ordered Hg0.5Zn0.5S (Pmc21, orthorhombic) was studied in vdW-DF-C09, where its calculated band gap E_g equals 0.7 eV. Sb2Te5 (C2/m, monoclinic) was studied in r2SCAN+D3(BJ), where its calculated band gap E_g equals 0.4 eV. Within r²SCAN, the (10-10) surface of Hf2V3Fe (P63/mmc) (8.9 Å film) is found to have a calculated band gap E_g of 0.0 eV. CoRh4 (I4/m) was studied in HSE, where its calculated band gap E_g equals 0.0 eV. the NiAs-type MgTe(11-20) surface (P63/mmc, hexagonal) (6.3 Å thick film) was studied in HSE12s, where its calculated band gap E_g equals 1.6 eV. When bulk MgTe (F-43m) is measured, the band gap is 3.5 eV (quoted in the Experimental column of Table 1). Within DFT-LDA, FeAuSb4 (P21/c, monoclinic) is found to have a calculated band gap E_g of 0.0 eV. the K2NaI3(100) surface (Immm, orthorhombic) (9.5 Å thick film) was studied in HSE, where its calculated band gap E_g equals 4.3 eV. Within HSE12s, Sc5SiTe4 (I4/m, tetragonal) is found to have a calculated band gap E_g of 0.0 eV. Within HSE03, the In3Se4(110) surface (C2/m, monoclinic) (7.6 Å thick film) is found to have a calculated band gap E_g of 0.0 eV. Measurements on In3Se4 (phase not stated) find an optical gap of 0.55 eV (approximate, self-doped n-type). the Cu2SiTe3(010) surface (Fdd2, orthorhombic) (18.7 Å thick film) was studied in GGA-PBEsol, where its calculated band gap E_g equals 0.0 eV. the Ba2CoB2O6(100) surface (C2/m, monoclinic) (12.5 Å thick film) was studied in GGA-PBEsol (remark: not the ground state; doubtful: the gap is so narrow that the bands may be crossed or inverted), where its calculated band gap E_g equals 0.1 eV. A thin (110)-oriented layer of Ta3W (thickness ≈ 9 Å, Mo substituted for the outermost W) was studied in HISS, where its calculated band gap E_g equals 0.0 eV. the HfNiGe(100) surface (Pnma, orthorhombic) (9.7 Å thick film) was studied in HSE, where its calculated band gap E_g equals 0.0 eV. Sc6Te3S2 (C2, monoclinic) was studied in HSE, where its calculated band gap E_g equals 0.0 eV. the CsPb2F5(100) surface (I4/mmm, tetragonal) (11.8 Å thick film) was studied in r2SCAN+rVV10 (remark: doubtful: the cell's symmetry or starting geometry may have kept it from a lower structure), where its calculated band gap E_g equals 3.7 eV. the TiTa2C2(110) surface (C2/c, monoclinic) (13.3 Å thick film) was studied in HSE, where its calculated band gap E_g equals 0.0 eV. Ag8In2Sn (C2/m, monoclinic) was studied in DFT-LDA, where its calculated band gap E_g equals 0.0 eV. Within PBEsol+DMFT, Rh2PtAl4 (C2/m, monoclinic) is found to have a calculated band gap E_g of 0.0 eV. A (10-10) film of YNb2B6 (about 14 Å thick ({11-20} on the underlying hexagonal axes), with Ta for the outermost Nb) was studied in HSE, where its calculated band gap E_g equals 0.0 eV. the ordered Zr0.5Ti0.5O2(100) surface (P-421m, tetragonal) (7.1 Å thick film) was studied in HSE, where its calculated band gap E_g equals 4.3 eV. When bulk Zr0.5Ti0.5O2 (alloy, Pbcn) is measured, the band gap is 3.65 eV (diffuse reflectance at room temperature). The (100) surface of CaGa2Sn (Pnma) (10.7 Å film) was studied in HISS, where its calculated band gap E_g equals 0.0 eV. Within HSE, the IrIn3(100) surface (Pnma, orthorhombic) (3.7 Å thick film) is found to have a calculated band gap E_g of 0.0 eV. In experiments on bulk IrIn3 (P42/mnm), the band gap is 0 eV (metallic, no gap). the HgS(100) surface (Pmmn, orthorhombic) (8.4 Å thick film) was studied in HSE, where its calculated band gap E_g equals 1.7 eV. Measurements on bulk HgS (P3221) find a band gap of 2.0 eV. A 2D sheet of NbMo3S4Se4 (Cm, monoclinic) (1L) was studied in HSE06+D3(BJ), where its calculated band gap E_g equals 0.0 eV. the Ag4Al5(100) surface (P-1, triclinic) (4.0 Å thick film) was studied in r²SCAN, where its calculated band gap E_g equals 0.0 eV. Within HSE06+D3(BJ), a 2D sheet of GeC (P2/m, monoclinic) (1L) is found to have a calculated band gap E_g of 0.5 eV. the Y2Ni2Ga(010) surface (Immm, orthorhombic) (7.9 Å thick film) was studied in r²SCAN, where its calculated band gap E_g equals 0.0 eV. the NbIr(001) surface (Pmma, orthorhombic) (14.5 Å thick film) was studied in r²SCAN, where its calculated band gap E_g equals 0.0 eV. When bulk NbIr (phase not stated) is measured, the band gap is 0 eV (a metal, no gap). Within HSEsol, Ca2AlGeAs (P21/m) is found to have a calculated band gap E_g of 0.4 eV. Within DFT-LDA, a thin (110)-oriented layer of Cs2RbScF6 (with a thickness of about 13 Å, orientation given in the ordered crystal's own axes) is found to have a calculated band gap E_g of 5.6 eV. Within PBEsol+DMFT, the Hf5Co4Zn(110) surface (P4/mmm, tetragonal) (4.4 Å thick film) is found to have a calculated band gap E_g of 0.0 eV. Within r2SCAN+SOC, Sc8Sn2Se3S3 (C2/m, monoclinic) is found to have a calculated band gap E_g of 0.0 eV.